* tetragonal ordered Cd0.2Zn0.8Se (space group I-4m2), lattice fixed to that of PbZn4Se5: MS2 hole effective mass (harmonic mean over directions) 0.241 m₀
* hexagonal LiI (space group P6_3/mmc): vdW-DF2 volume per atom 29.0 Å3/atom; vs experimental value: LiI (Fm-3m): volume 27.00 Å³/atom (diffraction)
* tetragonal Ga2Co4NbMg (space group P4/mmm): r²SCAN mass density 8.157 g/cm3, avg. NN distance rNN 2.529 Å, lattice constant a 4.168 Å, lattice constant c 5.770 Å, mean distance d_avg of the 8 nearest atoms from the Nb site 2.524 Å
* AgYTe2 (space group I-42d): TM formation energy from the elements -0.64 eV/atom
* trigonal CrCsSO6 (space group P312), lattice fixed to that of CsMoSO6: LAK max. atomic spin moment ms 1.453 μ_B
* CS2 (space group Cmce): LDA (remark: doubtful: it relaxed to a cell whose proportions differ from the given one's by over 8%) hole effective mass (harmonic mean over directions) 0.904 m₀
* tetragonal ZrSrO3 (space group I4/mcm), at a pressure of 3 GPa: DD-r2SCANH calculated direct band gap 6.177 eV
* tetragonal InCuPd2 (space group P4/mmm), under biaxial strain of +2% in the (110) plane: r2SCAN+SOC N(E) within ~0.2 eV of EF 0.222 states/eV per atom, average Fermi velocity 5.901 10⁵ m/s
* pyrite-type SiN2, under biaxial strain of -2.4% in the (001) plane: optB86b-vdW CBM effective mass 0.72 m₀
* YRu2Cd3 (space group P6/mmm), at 10 GPa: PBEsol N(E) within ~0.2 eV of EF 0.895 states/eV per atom
* Cu4SnPbS4Se2 (space group Cm): r²SCAN mass density 5.559 g/cm3, avg. NN distance rNN 2.344 Å, lattice constant a 6.762 Å, unit-cell parameter b 11.93 Å, lattice constant c 6.761 Å, β angle of the conventional unit cell 108.4 °
* monoclinic GaTlZnSe2Te2 (space group C2): PBEsol calculated Eg 0.20 eV
* triclinic C11H17NO3 (space group P1), uniaxially strained by +0.75% along [001]: DD-r2SCANH calculated direct band gap 7.781 eV
* BaAuCu2 (space group R-3m): r²SCAN ΘD (elastic) 165.8 K
* NaCaLuH6 (space group P-6), -0.8% biaxial strain in the (11-20) plane: HSE06 (remark: doubtful) CBM effective mass 1.01 m₀
* Pb3Ni2S5 (space group Cmmm): BEEF-vdW N(E) within ~0.2 eV of EF 0.610 states/eV per atom
* rhombohedral PbCoRhTi (space group R3m): r²SCAN max. atomic spin moment ms 1.642 μ_B
* triclinic Ga3V2 (space group P-1): r²SCAN lattice constant a 3.401 Å, unit-cell parameter b 4.843 Å, lattice constant c 4.940 Å, mass density 7.230 g/cm3, avg. NN distance rNN 2.603 Å
* orthorhombic In2La (space group Cmmm): SevenNet-l3i5 (machine-learned potential) isotropic shear modulus μ (Hill approximation) 11.28 GPa, VRH Young's modulus 30.93 GPa, C11 67.10 GPa, C12 46.32 GPa, C13 36.19 GPa, C33 34.73 GPa
* tetragonal MoLaO4 (space group I4_1/amd), lattice fixed to that of GdMoO4: HISS max. atomic spin moment ms 0.443 μ_B
* tetragonal CuNd2O4 (space group I4/mmm), lattice fixed to that of Dy2CuO4: N12 calculated Eg 0.00 eV
* monoclinic K2S5 (space group C2/m): r²SCAN ΘD (elastic) 270.6 K
* CaTiPb2O6 (space group P4mm): r²SCAN hole effective mass (harmonic mean over directions) 0.749 m₀
* tetragonal Ni6FeSb (space group P4/mmm): PET-OMat-S (machine-learned potential) formation energy from the elements -0.09 eV/atom
* monoclinic Pd3PtP (space group C2/m): optB86b-vdW N(E) within ~0.2 eV of EF 0.445 states/eV per atom
* Nb7Co6 (space group R-3m): r²SCAN lattice constant a 4.953 Å, lattice constant c 25.84 Å, mass density 9.110 g/cm3, avg. NN distance rNN 2.529 Å, min. Nb–1NN distance 2.501 Å, distance from Nb to its farthest first-shell neighbor 3.146 Å
* tetragonal In2Ta3Zr3 (space group I4mm): MACE-MPA-0 (machine-learned potential) incompressibility 109 GPa
* CrPSiO (space group Pmc21), spins 90° spiral: HSE06 max. atomic spin moment ms 3.982 μ_B
* orthorhombic SnGaFe2Mn4 (space group Pmmm): PET-OMat-S (machine-learned potential) lowest zone-center optical phonon frequency (negative if imaginary) 121.6 cm^-1
* tetragonal Sn3Cd2ZnO6 (space group P4mm), at a pressure of 2 GPa: PBE0 calculated Eg 1.66 eV
* tetragonal PdPt2Co (space group P4/mmm): PBEsol VRH Poisson's ratio 0.320, longitudinal wave speed cL in a polycrystal 4.801 km s⁻¹, transverse elastic wave velocity in the polycrystal 2.468 km s⁻¹, ΘD (elastic) 342.7 K
* LiNiNO4 (space group Pnma): PBE+U volume per atom 11.8 Å3/atom